ordered Sn0.5Si0.5C in P63mc, -2.4% (0001) biaxial strain, out-of-plane dimension fixed | GGA-PBE (remark: without LO-TO splitting) | ω_max(Γ) 892 cm^-1
hexagonal BaZrSe3 in P63/mmc | MACE-MPA-0 (machine-learned potential) (remark: without LO-TO splitting) | ω_max(Γ) 233 cm^-1
ordered In0.5Al0.5P0.5Sb0.5 in P-4m2 | SevenNet-l3i5 (machine-learned potential) (remark: without LO-TO splitting) | ω_max(Γ) 342 cm^-1
w-BN in P63mc, +1.6% (10-10) biaxial strain, out-of-plane dimension fixed | GGA-PBEsol (remark: without LO-TO splitting) | ω_max(Γ) 1094 cm^-1 [measured: unstrained BN (hexagonal, AA' stacking, P63/mmc): highest zone-centre phonon = 1367 cm⁻¹ (infrared spectroscopy)]
N2 Si1 Zn1 in P3m1, [0001] axis strained uniaxially by -1% | PET-OMAD-S (machine-learned potential) (remark: without LO-TO splitting) | ω_max(Γ) 1040 cm^-1
Ge2 Si1 in C2/m, (001) biaxial strain, ε = +0.5% | PET-MAD-S 1.6 (machine-learned potential) (remark: without LO-TO splitting) | ω_max(Γ) 452 cm^-1
MoTe2, sheet | LDA (remark: without LO-TO splitting) | ω_max(Γ) 299 cm^-1
Cu3Au-type Pt3In | CHGNet 0.3.0 (machine-learned potential) (remark: without LO-TO splitting) | ω_max(Γ) 143 cm^-1
Au1 Pd1 in R-3m | PET-MAD-S 1.6 (machine-learned potential) (remark: without LO-TO splitting) | ω_max(Γ) 188 cm^-1
cubic AgTaO3 | PET-MAD-S 1.6 (machine-learned potential) (remark: without LO-TO splitting) | ω_max(Γ) 544 cm^-1
SrCePdO4 in I4mm | SevenNet-l3i5 (machine-learned potential) (remark: without LO-TO splitting) | ω_max(Γ) 645 cm^-1
Ca1 Cl4 Hg1, 2D form | GGA-PBEsol (remark: without LO-TO splitting) | ω_max(Γ) 268 cm^-1